DFT results

strontium cobalt gold nitride (Sr2CoAuN) (P4/mmm, No. 123), substitutional Ga impurity at the Au site, 1-in-6 replacement by r2SCAN → density of states within about 0.4 eV of the Fermi level 0.447 states/eV per atom
neptunium osmium silicide (NpOs2Si2) (I4/mmm, No. 139) by vdW-DF2 → density of states within about 0.4 eV of the Fermi level 1.002 states/eV per atom, spin polarisation near the Fermi level 45.08 %, largest spin moment on one atom 3.422 μB
C4 Si2 Ta3 Ti3 (P-3m1, No. 164), neutral N interstitial defect, simulation box of 48 atoms by PBEsol → density of states within about 0.4 eV of the Fermi level 0.322 states/eV per atom
LaZrGe (P4/nmm), neutral Ge vacancy, 24-atom cell by vdW-DF3-opt2 → density of states within about 0.4 eV of the Fermi level 1.263 states/eV per atom
Ni1 P2 Si1 (P-4m2, No. 115), neutral missing P atom, simulation box of 32 atoms by r²SCAN+rVV10 → density of states within about 0.4 eV of the Fermi level 0.403 states/eV per atom
cobalt niobium germanide (CoNbGe2) (P4/nmm, No. 129) by HISS → density of states within about 0.4 eV of the Fermi level 0.323 states/eV per atom
lead oxide (PbO2) (Pnma, No. 62) by vdW-DF-cx (remark: doubtful: the average over energy may be far from the value at the Fermi level itself, and can even change the other way) → density of states within about 0.4 eV of the Fermi level 0.574 states/eV per atom
Sc2Ir intermetallic (Fd-3m, No. 227), substitutional W impurity at the Sc site (6-fold site), 1-in-16 replacement by r2SCAN → density of states within about 0.4 eV of the Fermi level 0.758 states/eV per atom
lead hafnium niobium oxide (Pb2HfNbO6) (Fm-3m, No. 225) by r2SCAN → density of states within about 0.4 eV of the Fermi level 0.380 states/eV per atom, highest zone-centre vibration of the computed cell 799.8 cm⁻¹
magnesium hafnium antimonide (MgHfSb) (Fmmm, No. 69) by PBEsol → density of states within about 0.4 eV of the Fermi level 0.437 states/eV per atom, shear modulus (Hill average) 38.43 GPa, Young's modulus (Hill average) 98.63 GPa, Poisson's ratio (Hill average) 0.283, longitudinal speed of sound in a polycrystal 3.986 km/s, transverse speed of sound in a polycrystal 2.192 km/s
Ca2Pd2Si (Fdd2), neutral Si vacancy, 30-atom cell by r2SCAN → density of states within about 0.4 eV of the Fermi level 0.358 states/eV per atom
La2IrAgZn intermetallic (P-1, No. 2), neutral antisite Zn on the La sublattice (3-fold site), simulation box of 30 atoms by r2SCAN → density of states within about 0.4 eV of the Fermi level 0.611 states/eV per atom
lithium ruthenium oxide (LiRuO3) (R-3c, No. 167) by HSE06 (remark: doubtful: a missing or small moment may come from starting with too little spin, or none) → density of states within about 0.4 eV of the Fermi level 0.399 states/eV per atom
MgYRh intermetallic (Pnma, No. 62) by TM → density of states within about 0.4 eV of the Fermi level 0.535 states/eV per atom
Al3NiPt (P3m1) by HSE06 → density of states within about 0.4 eV of the Fermi level 0.186 states/eV per atom, energy of mixing from Al3Ni2 and Al3Pt2 in the P-3m1 structure 10.88 meV/atom
Ta12Cr (R-3m) by HSE06 → density of states within about 0.4 eV of the Fermi level 0.530 states/eV per atom
ScTi2Fe3 intermetallic (P4/mmm, No. 123), substitutional W impurity at the Ti site, 1-in-8 replacement by HSE06 → density of states within about 0.4 eV of the Fermi level 0.180 states/eV per atom
4Hb-TaS2 (P63/mmc, No. 194), substitutional Pt impurity at the Ta site (site 1 of 2), 1-in-12 replacement by vdW-DF-C09 → density of states within about 0.4 eV of the Fermi level 0.492 states/eV per atom
magnesium platinum antimonide (Mg2Pt9Sb) (P4/mmm, No. 123), substitutional Cd impurity at the Mg site, 1-in-8 replacement by r2SCAN → density of states within about 0.4 eV of the Fermi level 0.595 states/eV per atom
niobium tungsten oxide (NbWO5) (C2/c, No. 15) by r2SCAN → density of states within about 0.4 eV of the Fermi level 0.446 states/eV per atom
Ag1 Cu1 Mg3 Y3 Zn1 (P-6, No. 174), neutral antisite Mg on the Y sublattice, simulation box of 27 atoms by PBEsol → density of states within about 0.4 eV of the Fermi level 0.780 states/eV per atom
uranium arsenide (U3As4) (I-43d, No. 220) by HSE06 → density of states within about 0.4 eV of the Fermi level 0.376 states/eV per atom, spin polarisation near the Fermi level 83.92 %, largest spin moment on one atom 2.008 μB; vs expt.: ordered moment = 1.82 μB (for U, by neutron diffraction)
MgCu5 intermetallic (F-43m, No. 216) by PBEsol → density of states within about 0.4 eV of the Fermi level 0.336 states/eV per atom
MnFe2Ni2 intermetallic (P4/mmm, No. 123) by r²SCAN+SOC → density of states within about 0.4 eV of the Fermi level 0.627 states/eV per atom, largest spin moment on one atom 3.665 μB, largest orbital moment on one atom, in size 0.050 μB
Y5NiPb3 intermetallic (P63/mcm, No. 193), neutral antisite Y on the Ni sublattice, simulation box of 36 atoms by r2SCAN → density of states within about 0.4 eV of the Fermi level 0.737 states/eV per atom
CrCuAl intermetallic (P4/nmm, No. 129), substitutional Ga impurity at the Al site, 1-in-8 replacement by PBEsol → density of states within about 0.4 eV of the Fermi level 0.465 states/eV per atom
Nb2WSi3C6 (P3m1) by HSEsol → density of states within about 0.4 eV of the Fermi level 0.210 states/eV per atom
magnesium copper oxide (MgCu2O3) (Pmmn, No. 59) by MN15-L → density of states within about 0.4 eV of the Fermi level 0.336 states/eV per atom
Al1 Cu1 Mg3 Y3 Zn1 (P-6, No. 174) by r2SCAN → density of states within about 0.4 eV of the Fermi level 0.698 states/eV per atom
CaHfIr intermetallic (P4/nmm, No. 129) by r²SCAN-L → density of states within about 0.4 eV of the Fermi level 0.896 states/eV per atom
blue gold (AuIn2), substitutional Si impurity at the Au site, 1-in-8 replacement by HSE06 → density of states within about 0.4 eV of the Fermi level 0.310 states/eV per atom
Ta3VCr2Co2 intermetallic (I4mm, No. 107) by HSE06 → density of states within about 0.4 eV of the Fermi level 0.612 states/eV per atom